Calculated properties

According to HSE06+D3, Lu2TiO5 (space group Cmcm) has a formation energy of -3.51 eV/atom.
According to r2SCAN+rVV10, cubic RhSbSe (space group P2_13) has a density ρ of 8.46 g/cc, an energy above the convex hull of competing phases of -133 meV per atom and a cohesive energy Ec of 4.42 eV/atom. In experiments on it, the density is 8.56 g/cm³ (pyrite type, 298 K, ordered, X-ray density).
According to r2SCAN+rVV10, orthorhombic BiScSe3 (space group Pnma) (gap: HSE06, wavelength: 589, thickness: 500) has a calculated Kane energy at the minimum direct band gap of 0.14 eV.
At the HSE06 hybrid DFT level, monoclinic Gd4Ga2O9 (space group P2_1/c) shows a calculated VBM–CBM gap of 5.22 eV.
According to r2SCAN meta-GGA, rhombohedral Mn5Ni8Sn3 (space group R-3m) has a bulk modulus K of 150 GPa.
At the r2SCAN meta-GGA level, rhombohedral WRu4Ga3 (space group R-3m) shows a volume of 13.8 Å³/atom.
At the r2SCAN meta-GGA level, rock-salt scandium monocarbide (space group Fm-3m) (spin-orbit: if heavy) shows an electrical resistivity due to phonon scattering at 300 K in the direction of highest conductivity (r²SCAN plus any spin-orbit coupling correction) of 11.18 micro-ohm cm, a r2SCAN electrical resistivity anisotropy ratio (max/min, including any SOC correction) of 1.00, a resistivity due to phonon scattering at 77 K, calculated with Ziman's formula of 0.41 micro-ohm cm, a r2SCAN phonon-limited temperature coefficient of resistivity α at 300 K with any correction for spin-orbit coupling of 0.478 % per K, a Drude momentum relaxation time of electrons at 300 K in r2SCAN, with any spin-orbit coupling correction included of 8.5 fs and a r²SCAN intraband plasma frequency with spin-orbit coupling correction, if any of 7.19 eV.
At the the Hubbard-I limit (on PBEsol, with multiplets scaled to measurement) level, PrNdSb4 (space group C2/m) shows a f-ion oxidation state (Hubbard-I) of 3 and an energy cost of promoting an electron from the occupied bands into the f states within Hubbard-I of 2.7 eV.
At the at 0 K, r2SCAN level, Mg2Zn3Te5 (space group C2) shows a largest linear electro-optic coefficient at constant strain of 3.62 pm/V, a constant-strain EO figure of merit n³r in the most favorable direction of 60.3 pm/V and a maximum clamped n³r/ε (ε along the applied field) of 6.59 pm/V.
At the r2SCAN+rVV10 level, tetragonal Li4HgBi3 (space group P4/mmm) shows a formation energy of -0.39 eV/atom.
At the r2SCAN meta-GGA level, the (11-20) surface of Hf2TaMn3 (space group P63/mmc) shows a vacuum work function of 4.03 eV.
At the r2SCAN meta-GGA level, the (111) surface plane of tetragonal pentaniobium trisilicide (Nb5Si3) (space group I4/mcm) shows an E_surf of 2.39 J m⁻².
At the HSE06 hybrid DFT level, CaV2O6 (space group C2/m) shows a 300 K lattice thermal conductivity (LTC) along a from the Peierls–Boltzmann equation using HSE06 of 2.07 W m-1 K-1, a κ_lat along the b axis at 300 K from the phonon Boltzmann equation in HSE06 of 5.88 W m-1 K-1, a c-axis lattice thermal conductivity at 300 K from the Boltzmann transport equation with HSE06 of 3.15 W m-1 K-1, a HSE06 BTE mean free path Λ50 at 50% thermal conductivity accumulation at 300 K of 4.9 nm, an isotopically pure mean κL at 300 K (HSE06, BTE) of 3.65 W m-1 K-1 and a Γ_4ph/Γ_total of heat-carrying modes (300 K, BTE, HSE06) of 27.8 %.
According to PBE0, orthorhombic Ba3CaO4 (space group Amm2) has a magnetization M of 0.00 μ_B/atom.
According to r2SCAN meta-GGA, cubic Cs12K3Au4 (space group Im-3m) has a largest atomic magnetic moment of 0.10 μB, a magnetization of 0.00 T and an absolute value of the spin polarization at EF of 0.00 %.
At the r2SCAN meta-GGA level, B20 RuGe (space group P213) shows a volume of 14.3 Å³/atom.
According to r2SCAN+rVV10, Ge3TeSe2 (space group P3m1) has a formation energy of -0.13 eV/atom.
According to r2SCAN meta-GGA, the (110) surface plane of CsCl-type YbPd has an E_surf of 0.96 J m⁻².
At the r2SCAN meta-GGA level, hexagonal Mo2Ga2C (space group P6_3/mmc) shows a logarithmic moment ω_log of the Eliashberg spectral function at the r2SCAN level of 23.3 meV and an electron–phonon coupling constant times mean square phonon energy in r2SCAN of 403 meV².
At the r2SCAN meta-GGA level, the (311) surface of TaNiAl (space group Amm2) shows an E_surf of 2.53 J m⁻².
At the r2SCAN meta-GGA level, Ba3Ga4O9 (space group P-1) shows a volume of 16.8 Å³/atom.
At the GW (G₀W₀@r2SCAN) level, tetragonal zirconium(IV) silicate (ZrSiO4) (space group I4_1/amd) (start: r²SCAN) shows a calculated VBM–CBM gap of 7.35 eV. In experiments on it, the band gap is 7.1 eV (estimate from synchrotron-excited luminescence spectra).
At the HSE06 with spin-orbit coupling where it matters, at 300 K level, ZnIn4P4S (space group R3m) (carriers: holes) shows a density of states effective mass of holes calculated with the HSE06 hybrid functional of 0.78 m₀.
At the r2SCAN meta-GGA level, orthorhombic YZrNi2 (space group Amm2) shows a magnetization M of 0.00 μ_B/atom.
At the r2SCAN meta-GGA level, tetragonal BaMgGe (space group P4/nmm) shows a density ρ of 4.48 g/cc, an energy above the convex hull of competing phases of -100 meV per atom and a density of states at the Fermi level of 0.08 per eV per atom. As measured, it has a density of 4.56 g/cm³ (anti-PbFCl type, from cell volume, X-ray).
According to r2SCAN meta-GGA, the (121) surface plane of orthorhombic MgZr5Ru6 (space group Immm) has an E_surf of 2.47 J m⁻².
According to HSE06 hybrid DFT, Ba2Tm2Zn8O13 (space group Cm) (remark: without spin-orbit coupling) has a hole Fermi surface complexity factor (HSE06) of 1.2, a HSE06 hole effective mass along the lightest direction of 1.08 m₀, a largest principal hole effective mass (HSE06) of 21.44 m₀, a minimum same-k energy spacing between the topmost valence band and the next near the valence band maximum in HSE06 of 0.08 eV, an assured valence-band Fermi surface complexity factor Nv*K* from HSE06 of 1.2 and an assured HSE06 hole DOS effective mass of 2.30 m₀.
According to r2SCAN meta-GGA, monoclinic SrTiGeO5 (space group P2_1/c) has a formation energy of -2.86 eV/atom.
At the AMSET without the carriers' screening of phonons (r2SCAN's bands fitted to HSE06's, with spin-orbit coupling) level, Na2SiS3 (space group Cmc21) shows a relative contribution of polar optical phonons to electron scattering in the pure crystal at 600 K of 96 %, a thermoelectric power factor (PF) anisotropy ratio, best/worst axis, with electron doping optimised for the best axis (AMSET, T = 600 K) of 3.8, a peak n-type thermoelectric power factor S²σ at 600 K along the most favorable axis, from AMSET of 7.4 μW/(cm K²), a σ (AMSET, ne = 10¹⁹ cm⁻³, T = 600 K) of 4 S/cm and an AMSET-calculated mobility at 600 K for an electron concentration of 10¹⁹ cm⁻³ of 3 cm2/V·s.
According to r2SCAN meta-GGA, orthorhombic iridium monosilicide has a density ρ of 12.95 g/cc, an energy above the convex hull of competing phases of -28 meV per atom, a cohesive energy Ec of 6.61 eV/atom and a density of states at the Fermi level of 0.35 per eV per atom. When it is measured, the density is 13.1 g/cm³.
According to AMSET without the carriers' screening of phonons (r2SCAN's bands fitted to HSE06's, with spin-orbit coupling), Mg5Se4S (space group Cmc21) (temperature: 900, bands: hse06, carriers: electrons, doping: 19) has an electron mobility at 900 K (AMSET) of 31 cm2/V·s, a μe (AMSET, 900 K, second-best axis) of 31 cm2/V·s, a relative contribution of polar optical phonons to electron scattering in the pure crystal at 900 K of 95 %, a polar optical phonon scattering rate of electrons in the pure crystal at 900 K of 221.1 per ps, an AMSET-calculated mobility at 900 K for an electron concentration of 10¹⁹ cm⁻³ of 27 cm2/V·s and a σ (AMSET, ne = 10¹⁹ cm⁻³, T = 900 K) of 43 S/cm.
At the the Boltzmann equation for a metal (r2SCAN, scaled by Ziman's formula, with PBEsol's spin-orbit correction) level, Zr2Be2Tl (space group P4/mbm) (spin-orbit: if heavy) shows a phonon contribution to the resistivity at 77 K from Ziman's formula with the r2SCAN functional and any spin-orbit coupling (SOC) correction of 5.16 micro-ohm cm.